Calculated properties

formula  space group  experiment  method  formation energy [eV/atom]
Al2BeO4  R-3  Al2BeO4 (Pnma): formation enthalpy = -2301 kJ/mol (298 K, Kubaschewski's thermochemical tables)  r2SCAN  -3.2
Cu5Y2Ca3O10  P4/mmm  -  r2SCAN  -2.2
PrK2SbS4  P21  -  r²SCAN+rVV10  -1.5
Ga6ZnSiAs8  F-43m  -  r2SCAN  -0.4